SbNbO$_{4}$ [P2$_{1}$/c] by GGA-PBEsol (remark: without LO-TO splitting) -> top zone-centre optical mode 860 cm^-1
BaPbSn$_{2}$O$_{6}$ [Amm2] by SevenNet-l3i5 (machine-learned potential) (remark: without LO-TO splitting) -> top zone-centre optical mode 641 cm^-1
Pb$_{4}$Sb$_{2}$O [I4/mmm] by MACE-MPA-0 (machine-learned potential) (remark: without LO-TO splitting) -> top zone-centre optical mode 132 cm^-1
Sc₈InGaAl₂N₁₂ [P1̄, no. 2] by r²SCAN (remark: without LO-TO splitting) -> top zone-centre optical mode 720 cm^-1
tantalum monoboride [Fm-3m] by CHGNet 0.3.0 (machine-learned potential) (remark: without LO-TO splitting) -> top zone-centre optical mode 366 cm^-1
wurtzite boron phosphide, (0001) biaxial strain, ε = +0.5% by r²SCAN (remark: without LO-TO splitting) -> top zone-centre optical mode 807 cm^-1; vs measured: unstrained BP (zinc blende, F-43m): highest zone-centre phonon 794 cm⁻¹ (300 K, Raman scattering)
ordered Hf$_{0.5}$Zr$_{0.5}$SiO$_{4}$ [C222] by r²SCAN (remark: without LO-TO splitting) -> top zone-centre optical mode 905 cm^-1; vs measured: Hf0.5Zr0.5SiO4 (alloy, I41/amd): highest zone-centre phonon 1014 cm⁻¹ (Raman spectroscopy)
Li2CuBi [Fm-3m] by RPBE (remark: without LO-TO splitting) -> top zone-centre optical mode 301 cm^-1
MnFe$_{2}$CoB$_{2}$ [Cm] by PET-OMat-S (machine-learned potential) (remark: without LO-TO splitting) -> top zone-centre optical mode 560 cm^-1
ordered GaTe$_{0.5}$Se$_{0.5}$ [R3m], (0001) biaxial strain, ε = -1.2% by PET-OMAD-S+D3(BJ) (machine-learned potential) (remark: without LO-TO splitting) -> top zone-centre optical mode 298 cm^-1
InBPAs [Pmm2] by GGA-PBEsol (remark: without LO-TO splitting) -> top zone-centre optical mode 600 cm^-1
α-MnS [Fm-3m], at 12 GPa by SevenNet-l3i5 (machine-learned potential) (remark: not the ground state; without LO-TO splitting) -> top zone-centre optical mode 190 cm^-1; vs measured: MnS (rock salt, Fm-3m) at ambient pressure: highest zone-centre phonon 185 cm⁻¹ (infrared reflectance)
half-Heusler ScPtSb [F-43m] by r²SCAN (remark: without LO-TO splitting) -> top zone-centre optical mode 230 cm^-1
zincblende gallium bismuthide, at p = 4 GPa by PET-OMAD-S (machine-learned potential) (remark: without LO-TO splitting) -> top zone-centre optical mode 197 cm^-1
HfS2, sheet by GGA-PBEsol (remark: without LO-TO splitting) -> top zone-centre optical mode 330 cm^-1
Ni$_{8}$In$_{3}$Bi [P-6m2] by SevenNet-0 (machine-learned potential) (remark: without LO-TO splitting) -> top zone-centre optical mode 207 cm^-1
antifluorite Mg2Sn [Fm-3m] by MACE-MPA-0 (machine-learned potential) (remark: without LO-TO splitting) -> top zone-centre optical mode 199 cm^-1; vs measured: highest zone-centre phonon 221 cm⁻¹ (antifluorite, ceramic, 300 K, Raman spectroscopy)
rhombohedral BTO by GGA-PBEsol (remark: without LO-TO splitting) -> top zone-centre optical mode 518 cm^-1; vs measured: highest zone-centre phonon 522 cm⁻¹ (single crystal, Raman scattering)
ZrBeSi [P6$_{3}$/mmc], (11-20) biaxial strain, ε = -3% by LDA (remark: without LO-TO splitting) -> top zone-centre optical mode 736 cm^-1
hafnium ditelluride [P-3m1], -3% [1-100] uniaxial strain by optB88-vdW (remark: without LO-TO splitting) -> top zone-centre optical mode 176 cm^-1
wurtzite MgO [P63mc] by GGA-PBEsol (remark: doubtful; without LO-TO splitting) -> top zone-centre optical mode 526 cm^-1; vs measured: MgO (rocksalt, Fm-3m): highest zone-centre phonon 396.5 cm⁻¹ (single crystal, 295 K, infrared reflectance)
Cr3MoO12 [P4mm] by PET-OMat-S (machine-learned potential) (remark: without LO-TO splitting) -> top zone-centre optical mode 1034 cm^-1
PbSi$_{2}$CGe$_{2}$ [Imm2] by GGA-PBE (remark: without LO-TO splitting) -> top zone-centre optical mode 896 cm^-1
ordered AlP$_{0.5}$As$_{0.5}$ [R3m] by GGA-PBE (remark: without LO-TO splitting) -> top zone-centre optical mode 408 cm^-1
tungsten trisulphide [Pm-3m], (111) biaxial strain, ε = +1.2% by rev-vdW-DF2 (remark: without LO-TO splitting) -> top zone-centre optical mode 371 cm^-1
Ba2HfPbO6 [P4/mmm] by MACE-MPA-0 (machine-learned potential) (remark: without LO-TO splitting) -> top zone-centre optical mode 681 cm^-1
Y2HfTiO7 [Cm] by MACE-MPA-0 (machine-learned potential) (remark: without LO-TO splitting) -> top zone-centre optical mode 778 cm^-1
TlGaBiI [P6$_{3}$mc] by PET-OMAD-S (machine-learned potential) (remark: without LO-TO splitting) -> top zone-centre optical mode 173 cm^-1
TlBiS2 [R-3m] by GGA-PBEsol (remark: without LO-TO splitting) -> top zone-centre optical mode 237 cm^-1
2H delafossite cuprous aluminate by GGA-PBEsol (remark: without LO-TO splitting) -> top zone-centre optical mode 834 cm^-1; vs measured: CuAlO2 (delafossite, R-3m): highest zone-centre phonon 767 cm⁻¹ (powder, Raman spectroscopy)
HgO [P3221] by PBE+D3(BJ) (remark: without LO-TO splitting) -> top zone-centre optical mode 552 cm^-1
Na$_{2}$PtI$_{6}$ [Fm-3m] by GGA-PBEsol (remark: without LO-TO splitting) -> top zone-centre optical mode 190 cm^-1